Calculated properties

compound & space group & system & experiment & theory & remark & result \\
\hline
tetragonal FeCo3 & P4/mmm, tetragonal & - & - & r2SCAN + SOC & - & Fe orbital magnetic moment (spin quantization axis along c) 0.055 Bohr magnetons; Fe orbital moment for magnetization along the a axis 0.060 Bohr magnetons \\
Ba2SrSeO6 & Fm-3m & N on O's site, in the growth that favours it most & - & r2SCAN with HSE06 band edges & - & defect formation energy of the +2 charge state for EF at the valence band edge 1.41 eV \\
LaCuS2 & P21/c & interstitial H & - & DD-RSH-CAM & - & (+1/-1) thermodynamic transition level above the valence band edge 1.47 eV; (+1/-1) thermodynamic transition level below the conduction band edge 0.99 eV \\
rhombohedral K3Ho3US8 & R-3m, rhombohedral & - & - & r2SCAN+rVV10 & - & abs(ms) on U (SOC, no 4f moments) 1.77 Bohr magnetons \\
orthorhombic MnAlGe (manganese aluminum germanide) & Amm2, orthorhombic & - & MnAlGe (tetragonal, P4/nmm): magnetic anisotropy constant 0.53 MJ/m³ (single crystal, 298 K, K1, easy axis c, magnetization curves) & r2SCAN + SOC & - & magnetocrystalline anisotropy constant 0.11 MJ/m³; E_MAE 0.034 meV per magnetic atom \\
cubic HfRh3B & Pm-3m, cubic & n-type conduction & - & HSE06 + SOC & - & thermoelectric power (TEP) at 300 K with doping of 1e+18 per cubic centimetre -42 μV K⁻¹ \\
orthorhombic SbP5O14 & Pnma, orthorhombic & nitrogen replacing oxygen, Wyckoff 8d, x = 0.12, y = 0.5, z = 0.68, optimal growth conditions for forming this defect & - & r2SCAN with HSE06 band edges & further charges may be stable & formation energy for EF in the middle of the band gap 0.62 eV \\
tetragonal Ni2W(CN)8 & I4/mcm, tetragonal & n-type conduction & - & r2SCAN + SOC & The undoped crystal's own electrons and holes change the coefficient by 10 μV/K or more up to 10¹⁸ per cm³ at 900 K, and the second set's often at heavier doping and lower temperature too. Those values hang on the gap, and on giving electrons and holes the same relaxation time. r2SCAN usually makes a gap too narrow & thermoelectric power (TEP) at 300 K with doping of 1e+21 per cubic centimetre -68 μV K⁻¹ \\
orthorhombic AuTe2Cl & Cmcm, orthorhombic & - & - & r2SCAN+rVV10 & - & principal EFG component Vzz at the Au site 20.8 ×10²¹ V/m²; EFG asymmetry parameter η at the Au site 0.38; modulus of the gold nuclear quadrupole coupling e²Qq/h 275 MHz; frequency of the uppermost Au NQR line 141 MHz \\
monolayer PbI2 on PtTe2 & - & - & - & r2SCAN+rVV10 with HSE06 band edges & this method failed a lab check: a barrier's change between two contacts, against spectra & barrier height ΦBn 0.027 eV \\
P4/mmm MnAl(001) on Fm-3m Co2FeSi(100) & - & - & - & r2SCAN+rVV10 & - & ideal work of separation 5.79 J m⁻²; ΔΦ (MnAl relative to Co2FeSi) 0.12 eV \\
Sb (0001)/single-layer BiOI contact & - & - & - & r2SCAN+rVV10 with HSE06 band edges & this method failed a lab check: a barrier's change between two contacts, against spectra & barrier height ΦBn -0.353 eV \\
P63/mmc CuS(0001) on P63/mmc Al5C3N(0001) & - & - & - & r2SCAN+rVV10 with HSE06 band edges & this method failed a lab check: a barrier's change between two metals on one substrate & barrier height ΦBn 1.77 eV; barrier height ΦBp 0.53 eV \\
tetragonal Zr2CrPt & P4/mmm, tetragonal & - & - & r2SCAN meta-GGA & - & TC 342 K; width of the magnon spectrum 311 meV; magnon stiffness constant D 631 meV Å²; exchange stiffness constant 2.6 pJ/m \\
tetragonal BaGaAlS4 & P4/nbm, tetragonal & positive charge carriers (holes) & - & HSE06 + SOC & - & thermoelectric power (TEP) at 300 K with doping of 1e+18 per cubic centimetre 566 μV K⁻¹; thermoelectric power (TEP) at 300 K with doping of 1e+19 per cubic centimetre 373 μV K⁻¹; thermoelectric power (TEP) at 300 K with doping of 1e+20 per cubic centimetre 205 μV K⁻¹; thermoelectric power (TEP) at 300 K with doping of 1e+21 per cubic centimetre 69 μV K⁻¹ \\
Ti3PoCl7 & P3m1 & - & - & r2SCAN+U+rVV10 shifted to the HSE06 gap & - & calculated offset of the absorption onset above the band gap 0.11 eV; lowest photon energy with direct absorption coefficient α_dir ≥ 10 μm⁻¹ 2.36 eV; α at 589 nm (direct transitions only) 0.00 per μm; limiting efficiency of a 0.5-micrometre-thick solar cell based on the direct absorption spectrum 16.4 % \\
orthorhombic Sr2SnS3F2 & Pnma, orthorhombic & n-type conduction & - & r2SCAN + SOC & - & thermoelectric power (TEP) at 900 K with doping of 1e+18 per cubic centimetre -634 μV K⁻¹; thermoelectric power (TEP) at 900 K with doping of 1e+19 per cubic centimetre -436 μV K⁻¹; thermoelectric power (TEP) at 900 K with doping of 1e+20 per cubic centimetre -245 μV K⁻¹; thermoelectric power (TEP) at 900 K with doping of 1e+21 per cubic centimetre -89 μV K⁻¹ \\
orthorhombic YbPt2Si & Pnma, orthorhombic & - & - & r2SCAN meta-GGA & - & lowest plasmon energy 17.05 eV; hyperbolic bandwidth 0.00 eV \\
orthorhombic Y2WO6 (yttrium oxytungstate) & P212121, orthorhombic & n-type conduction & - & HSE06 hybrid DFT & - & thermoelectric power (TEP) at 600 K with doping of 1e+18 per cubic centimetre -708 μV K⁻¹; thermoelectric power (TEP) at 600 K with doping of 1e+19 per cubic centimetre -509 μV K⁻¹; thermoelectric power (TEP) at 600 K with doping of 1e+20 per cubic centimetre -312 μV K⁻¹; thermoelectric power (TEP) at 600 K with doping of 1e+21 per cubic centimetre -123 μV K⁻¹ \\
monoclinic Ba8IrAgAu2 & P2/m, monoclinic & - & - & r2SCAN meta-GGA & - & single-crystal elastic constant C35 0.1 GPa \\
triclinic SrRhF6 & P-1, triclinic & - & - & r2SCAN meta-GGA & - & average Sr Bader charge 1.78 e; average Rh Bader charge 2.02 e; average F Bader charge -0.63 e \\
monoclinic Ti6Ir2In & C2/m, monoclinic & - & - & r2SCAN meta-GGA & - & principal EFG component Vzz at the Ir site 11.3 ×10²¹ V/m²; EFG asymmetry parameter η at the Ir site 0.55; modulus of the iridium nuclear quadrupole coupling e²Qq/h 223 MHz; frequency of the uppermost Ir NQR line 117 MHz \\
orthorhombic MnAl2WO8 & Cmmm, orthorhombic & - & - & r2SCAN + SOC & - & Mn orbital moment for magnetization along [340] -0.016 Bohr magnetons; mL(Mn) with the spin axis along [1 −0.69 0] -0.020 Bohr magnetons \\
monoclinic Na3RuCl7 & Cm, monoclinic & - & - & r2SCAN+rVV10 & - & average Na Bader charge 0.89 e; average Ru Bader charge 1.43 e; average Cl Bader charge -0.58 e \\
hexagonal Er (erbium) & P63/mmc, hexagonal & - & saturation moment per atom 9.1 μB (low-temperature saturation magnetization) & HSE06 hybrid DFT & 4f moments left out & magnetization M 0.7 μ_B/atom \\
orthorhombic RbCuZrS3 & Cmcm, orthorhombic & at the r²SCAN equilibrium geometry & band gap 1.44 eV (diffuse reflectance) & G0W0@r2SCAN, plus r2SCAN's shift by spin-orbit coupling & - & calculated minimum direct band gap 1.72 eV \\
tetragonal HfTi2AuC & P4/mmm, tetragonal & 197Au Mössbauer parameters & - & r2SCAN meta-GGA & - & gold quadrupole splitting Δ 0.25 mm/s; principal EFG component Vzz at the Au site 2.33 ×10²¹ V/m²; EFG asymmetry parameter η at the Au site 0.00 \\
monoclinic AgAlGe2O6 & C2/c, monoclinic & manganese replacing aluminum, atomic chemical potentials pinned by the products of host decomposition & - & r2SCAN with HSE06 band edges & further charges may be stable & defect formation energy of the +1 charge state for EF at the valence band edge 0.73 eV \\
orthorhombic SrCoNi & Imma, orthorhombic & - & - & r2SCAN + SOC & - & Sr orbital magnetic moment (spin quantization axis along c) -0.001 Bohr magnetons; Sr orbital moment for magnetization along the a axis -0.002 Bohr magnetons; Ni orbital moment for magnetization along the a axis 0.039 Bohr magnetons; Co orbital moment for magnetization along the a axis 0.095 Bohr magnetons \\
BaPtAuSb2 & P21/m & - & - & r2SCAN+rVV10 & - & principal EFG component Vzz at the Pt site -7.57 ×10²¹ V/m²; EFG asymmetry parameter η at the Pt site 0.03 \\
SrLaGa & Cmcm & - & - & r2SCAN meta-GGA & - & modulus of the lanthanum nuclear quadrupole coupling e²Qq/h 42.8 MHz; frequency of the uppermost La NQR line 9.04 MHz; principal EFG component Vzz at the Ga site -3.76 ×10²¹ V/m²; EFG asymmetry parameter η at the Ga site 0.12; modulus of the gallium nuclear quadrupole coupling e²Qq/h 15.5 MHz; frequency of the uppermost Ga NQR line 7.79 MHz \\
tetragonal CrN (chromium nitride) & I4/m, tetragonal & - & - & r2SCAN + SOC & - & magnetocrystalline anisotropy constant 0.16 MJ/m³; E_MAE 0.024 meV per magnetic atom \\